Calculated properties

Calculations on TlSe-type InTlTe2 (geometry from r2SCAN plus rVV10 nonlocal correlation) with an optimally tuned hybrid with spin-orbit coupling yield a calculated least direct gap of 0.92 eV.
As measured, Mo2N (I41/amd) has a = 4.21, c = 8.06 Å (tetragonal). With RPBE, we obtain for tetragonal Mo2N a lattice constant a of 4.271 Å and a lattice constant c of 8.071 Å.
With r²SCAN, we obtain for orthorhombic FeLaO3 a cohesive energy of 6.20 eV per atom.
Measurements on Cu12Sb4S13 (I-43m) find a volume of 19.00 Å³/atom (295 K, diffraction). With revPBE+D3, we obtain for Cu12Sb4S13 in I-43m a volume of 17.9 Å³/atom.
Calculations on V3BiPb3O12 in No. 9 with rVV10 yield a lattice constant a of 10.862 Å, a lattice constant b of 15.354 Å, a lattice constant c of 9.404 Å and a cell angle β of 125.29 degrees.
Calculations on Ir3La in No. 166 with revTPSS yield a magnetic moment of 0.00 μB/atom.
In the lab, I (Cmce) shows a volume of 42.63 Å³/atom (diffraction). Calculations on orthorhombic I in No. 64 with r²SCAN yield a volume of 44.2 Å³/atom.
Experiment gives InO3H3 (Im-3) a formation enthalpy of -895.4 kJ/mol, or -1.326 eV/atom (298 K). With RPBE, we obtain for InO3H3 in No. 148 a formation energy of -1.11 eV/atom.
As measured, Mg2Ge (Fm-3m) has a smallest direct gap of 1.64 eV. With LAK, we obtain for cubic Mg2Ge (geometry optimized with r2SCAN) a calculated least direct gap of 2.14 eV.
Calculations on NiPS3 in No. 12 with HSEsol yield a formation energy of -0.55 eV/atom.
With r²SCAN, we obtain for V2Ag4O7 in No. 61 a lattice constant a of 10.783 Å, a lattice constant b of 14.110 Å and a lattice constant c of 18.734 Å.
Experiment gives In2Li2SiS6 (Cc) a band gap of 3.61 eV (powder). Calculations on In2Li2SiS6 in No. 9 (geometry optimized with r2SCAN) with an optimally tuned hybrid with spin-orbit coupling yield a calculated band gap of 4.02 eV.
In experiments on Zn3P2S8 (P-4n2), the band gap is 3.12 eV (optical). Calculations on Zn3P2S8 in No. 118 (geometry optimized with r2SCAN) with HSE06 yield a calculated band gap of 3.46 eV.
Calculations on ZrSnS3 in Pnma with r2SCAN+rVV10 yield a formation energy of -1.30 eV/atom.
With PBEsol, we obtain for In3AgK2Se6 in No. 15 a calculated least direct gap of 1.07 eV.
Experiment gives AgLa (Pm-3m) a volume of 26.58 Å³/atom (diffraction). With RPBE, we obtain for CsCl-type AgLa a volume of 29.3 Å³/atom.
In the lab, Rh2FeSn (I4/mmm) shows a saturation moment per atom of 0.76 μB (tetragonally distorted Heusler, from low-field study). With PBE, we obtain for Rh2FeSn in I4/mmm a magnetic moment of 0.98 μB/atom.
Measurements on CdS (F-43m) find a volume of 24.81 Å³/atom (diffraction). With SCAN, we obtain for hawleyite (CdS) a volume of 25.1 Å³/atom.
Experiment gives In2Li2SiSe6 (Cc) a band gap of 2.54 eV (powder). Calculations on In2Li2SiSe6 in No. 9 (geometry from r2SCAN plus rVV10 nonlocal correlation) with CAM-B3LYP yield a calculated band gap of 5.05 eV.
With B3LYP, we obtain for FeSO4 in No. 62 a calculated band gap of 3.94 eV.
Measurements on Cd4As2I3 (Pa-3) find a = 12.993 Å (diffraction). With r2SCAN+D4, we obtain for Cd4As2I3 in No. 205 a lattice constant a of 13.061 Å.
Measurements on Ni3Si (Pm-3m) find a Young's modulus of 139.3 GPa. With r2SCANh, we obtain for L12 Ni3Si an isotropic shear modulus of 118 GPa, an isotropic Young's modulus of 306 GPa, an isotropic Poisson's ratio of 0.293, an elastic constant C11 of 357 GPa, an elastic constant C12 of 192 GPa and an elastic constant C13 of 192 GPa.
Experimentally, Fe2(SeO3)3 (phase not stated) has a formation enthalpy of -1706.2 kJ/mol (298 K). Calculations on Fe2(SeO3)3 in P63/m with vdW-DF2 yield a formation energy of -1.05 eV/atom.
When CaF2 (Fm-3m) is measured, the volume is 13.58 Å³/atom (diffraction). Calculations on fluorite CaF2 with HSE06 yield a volume of 13.6 Å³/atom.
When Fe2P (P-62m) is measured, the saturation moment per atom is 0.9567 μB (hexagonal Fe2P type, magnetisation). Calculations on barringerite (Fe2P) with revPBE+D3 yield a magnetic moment of 0.95 μB/atom.
Experiment gives NbLiO3 (R3c) a volume of 10.62 Å³/atom (diffraction). Calculations on ferroelectric NbLiO3 in No. 161 with HSE06+D3 yield a volume of 10.2 Å³/atom.
In the lab, HgIn2Te4 (I-4) shows a volume of 33.81 Å³/atom (diffraction). With BEEF-vdW, we obtain for HgIn2Te4 in I-42m a volume of 37.9 Å³/atom.
With BLYP, we obtain for CaC2-type BaC2 a volume of 24.3 Å³/atom.
Measurements on Ta4CaO11 (P6322) find a band gap of 4.5 eV (optical transmission). With r2SCANh, we obtain for Ta4CaO11 in No. 182 (geometry optimized with r2SCAN) a calculated least direct gap of 4.99 eV.
Calculations on Ni2NbAl in Fm-3m with RPBE yield a volume of 13.7 Å³/atom.
In the lab, TaLiO3 (R3c) shows a smallest direct gap of 4.9 eV (298 K). With HSEsol, we obtain for ferroelectric TaLiO3 a calculated least direct gap of 5.44 eV.
Calculations on ThMn12-type Be12Ti with HSE06 yield an elastic constant C33 of 331 GPa, an elastic constant C44 of 140 GPa and an elastic constant C66 of 124 GPa.